Simulation summary

HSEsol gives PdSe (P42/mbc) a lattice parameter along the a axis of 11.516 angstrom and a c-axis lattice parameter of 6.987 angstrom. Experiment gives it a = 11.565, c = 6.998 Å. r²SCANh predicts that La2Ti2O7 (P21) has a lattice parameter along the a axis of 7.766 angstrom, a unit-cell edge length b of 5.552 angstrom, a c-axis lattice parameter of 13.052 angstrom and a β angle of 98.57 degrees. Experimentally, it has a = 7.809, b = 5.546, c = 13.014 Å (powder diffraction, on the paper's own axes). HSEsol gives fcc Rh a θD of 534 K. In experiments on it, the Debye temperature is 480 K (compiled low-temperature limit). vdW-DF2 gives rock-salt RbBr a heat of formation of -1.90 eV atom⁻¹. As measured, RbBr (Fm-3m) has a formation enthalpy of -389.2 kJ/mol (298 K, thermochemical table). vdW-DF-cx gives MgCu2 (Fd-3m) a lattice parameter along the a axis of 6.979 angstrom. In the lab, it shows a = 7.03 Å (C15 (Cu2Mg type)). r²SCAN+D4, with HSE06's ε∞ predicts that BaCuB2O5 (C2) has an ε(0) of 7.4. Measurements on BaCuB2O5 (C2) find a static permittivity of 7.3 (ceramic, microwave frequency). revPBE predicts that BaLa2ZnO5 (I4/mcm) has an ε(0) of 50.5. Measurements on it find a static permittivity of 20.3 (polycrystal, microwave dielectric measurement). vdW-DF-cx gives wurtz-kesterite Li2ZnSnSe4 an atomic volume of 24.8 Å³/atom. Measurements on Li2ZnSnSe4 (Pc) find a volume of 24.45 Å³/atom (296 K, diffraction).